Within r²SCAN0, antimonselite (Sb2Se3) is found to have a θD of 151 K. When it is measured, the Debye temperature is 240 K (80 K).

ZnO was studied in DFT-HSE06, where its θD equals 422 K. Measurements on it find a Debye temperature of 415 K.

Within r²SCAN0, monoclinic Cu2GeS3 (Cc) is found to have a θD of 361 K. Measurements on Cu2GeS3 (Cc) find a Debye temperature of 254 K (300 K).

Within HSE06+D3, half-Heusler NbFeSb is found to have a θD of 442 K. Experimentally, NbFeSb (F-43m) has a Debye temperature of 375 K (polycrystal, calorimetric, C/T vs T² fit below 11 K).

pyrite-type NiSe2 was studied in B3LYP, where its θD equals 331 K. In the lab, it shows a Debye temperature of 297 K (calorimetric).

rock-salt EuS was studied in r²SCANh, where its θD equals 286 K. As measured, it has a Debye temperature of 205 K (NaCl type, 298 K, diffraction, X-ray Debye-Waller factors).

Within HSEsol, tetragonal TlSe (I4/mcm) is found to have a θD of 145 K. Experiment gives it a Debye temperature of 180 K (tetragonal).

orthorhombic CuTe was studied in HSEsol, where its θD equals 191 K.

alpha-Zr (P63/mmc) was studied in r²SCANh, where its θD equals 318 K. When Zr (P63/mmc) is measured, the Debye temperature is 290 K (calorimetric, low-temperature limit).

rutile SnO2 was studied in PBE0, where its θD equals 554 K. As measured, it has a Debye temperature of 554.8 K (rutile, 298 K, from elastic constants, Hill average of measured single-crystal constants).

Within PBE0, full-Heusler Ni2HfSn is found to have a θD of 309 K. Experiment gives it a Debye temperature of 280 K (Heusler).

Within DFT-HSE06, rhombohedral B4C is found to have a θD of 1471 K. When it is measured, the Debye temperature is 1300 K (rhombohedral).